LDA run on γ-CuBr [F-43m] finished: cell volume per atom = 21.3 A^3/atom [lab value: volume = 23.09 Å³/atom (diffraction)]
PBEsol run on MoN [P6₃/mmc, No. 194], P_N defect, site fraction 1/16 finished: lattice parameter along the a axis = 2.861 angstrom, c = 11.40 angstrom, avg. dopant–NN distance (6 neighbors) = 2.296 angstrom, ΔV_atom/V_atom = 2.999 %
PBEsol run on MnPS3, sheet (remark: not the ground state; doubtful) finished: net spin moment = 0.98 μB/atom
PBE+D3 run on AlN [F-43m], Ge substituting for Al, 1 in 27 (remark: doubtful) finished: net μ_spin per cell = 0.405 Bohr magnetons, maximum atom-resolved spin moment = 0.011 Bohr magnetons
MACE-MPA-0+D3(BJ) (machine-learned potential) run on Mg₄H₂O₅ [P3̄m1, No. 164], neutral Vac_O defect (site 2 of 3), 44-site supercell, all Δμ = 0 relative to the elemental phases finished: energy of formation = 4.36 eV
PBEsol run on CdFeNa₂As₂ [P4̄m2, No. 115] finished: net spin moment = 0.57 μB/atom
optB88-vdW run on ordered Sn₀.₅Ge₀.₅Se [Pmc2₁, No. 26] (remark: doubtful: it includes the strain energy of another functional's geometry) finished: E_form = -0.36 eV/atom
r2SCAN run on (112̄0)-oriented ordered In₀.₂Ga₀.₄Al₀.₄As surface [R3m, No. 160], d_slab = 6.2 Å finished: E_vac − E_CBM = 4.75 eV
PBE run on PtPd₃Se₈ [R3̄, No. 148] (remark: doubtful: it includes the strain energy of another functional's geometry) finished: mixing energy relative to PdSe₂ and PtSe₂ in the Pa3̄ structure = 4.001 meV atom⁻¹
PBE run on (101̄0)-oriented TaVC₂ surface [R3̄m, No. 166], d_slab = 5.2 Å (remark: doubtful: it includes the strain energy of another functional's geometry) finished: E_surf = 3.31 J/m2
r2SCAN+rVV10 run on double perovskite WCoBa₂O₆, neutral Vac_Ba defect, 30-site supercell, all Δμ = 0 relative to the elemental phases (remark: doubtful: it includes the strain energy of another functional's geometry) finished: energy of formation = 7.24 eV
PBE+D3(BJ) run on SnGeO4 [Cmmm], neutral Sn-on-Ge antisite, 24-atom cell, from the pure elements (remark: doubtful: it includes the strain energy of another functional's geometry) finished: energy of formation = 0.20 eV
PBEsol run on (001)-oriented B20 RhGe surface [P2₁3, No. 198], d_slab = 9.7 Å finished: E_vac − E_F = 4.59 eV
MACE-MPA-0 (machine-learned potential) run on Al5P4As [R3m], C substituting for P (site 1 of 4), 1 in 12 finished: substitution energy E_sub = 1.71 eV
r2SCAN run on ordered HfTe₁.₅S₁.₅, neutral Vac_Hf defect (7-fold site) in a sheet, in-plane strain ε_xx = ε_yy = +1%, 32 atoms per cell, elemental reference states finished: energy of formation = 5.08 eV
GLLB-SC run on α-Ga₂O₃ finished: theoretical smallest direct gap = 5.054 eV [lab value: smallest direct gap = 5.3 eV (α (corundum))]
PET-OMat-S (machine-learned potential) run on (101̄0)-oriented 3R-CrAgO₂ surface, d_slab = 4.4 Å (remark: not the ground state) finished: E_surf = 1.90 J/m2
AM05 run on (101̄0)-oriented Ga₂InP₃ surface [P6₃mc, No. 186], d_slab = 10.2 Å finished: ionization potential = 4.87 eV
optB88-vdW run on (100)-oriented ordered PtGe₀.₅Si₀.₅ surface [Pmn2₁, No. 31], d_slab = 3.7 Å finished: theoretical band gap = 0.00 eV
PBE run on Ti₃NbC₄ [Pmmm, No. 47], N_C defect (site 3 of 3), site fraction 1/16 (remark: doubtful: it includes the strain energy of another functional's geometry) finished: substitution energy E_sub = -1.93 eV
LDA run on Sb₂SSeTe [R3m, No. 160], free-standing 2D crystal, 1 monolayer finished: theoretical smallest direct gap = 1.048 eV
PBE run on (001)-oriented B1 InN surface, d_slab = 9.4 Å (remark: doubtful) finished: mean density of states in a window of roughly ±0.2 eV centred on E_F = 0.084 states/eV per atom
SevenNet-l3i5 (machine-learned potential) run on (101̄0)-oriented ZnAu surface [P6₃/mmc, No. 194], d_slab = 13.6 Å finished: E_surf = 0.50 J/m2
rSCAN run on NbAl [P-6m2], (11-20) surface, 10.3 Å film (remark: doubtful: it includes the strain energy of another functional's geometry) finished: E_surf = 1.86 J/m2
PBE run on ordered Zr₀.₅Ti₀.₅O₂ [I4̄m2, No. 119] finished: cell volume per atom = 13.1 A^3/atom
HSE03 run on (100)-oriented Bi₂O₂S surface [I4/mmm, No. 139], d_slab = 7.6 Å finished: E_vac − E_CBM = 3.07 eV
MS2 run on Zn, (0001) film, about 7 Å thick, with Al for the outermost Zn finished: theoretical band gap = 0.00 eV
PBEsol run on cinnabar (HgS) [P3₂21, No. 154], (101̄0) surface, d_slab = 4.8 Å (remark: doubtful: a label or description may not fit the structure that was computed) finished: E_surf = 0.45 J/m2
r2SCAN run on ordered Sn₀.₅Ge₀.₅Sb₂Te₄ [Cm, No. 8], free-standing 2D crystal, 1 monolayer (remark: doubtful) finished: ionization potential = 5.06 eV
PBE run on (100)-oriented Hf₂LaKO₆ surface [I4̄2m, No. 121], d_slab = 8.5 Å finished: theoretical smallest direct gap = 3.735 eV
PET-OMat-S+D3(BJ) (machine-learned potential) run on ordered In₀.₅Al₀.₅P₀.₅As₀.₅ [P3m1, No. 156] finished: cell volume per atom = 24.1 A^3/atom
PBEsol run on (110)-oriented MgAgAs-type NiLuSb surface, d_slab = 8.7 Å finished: E_surf = 1.53 J/m2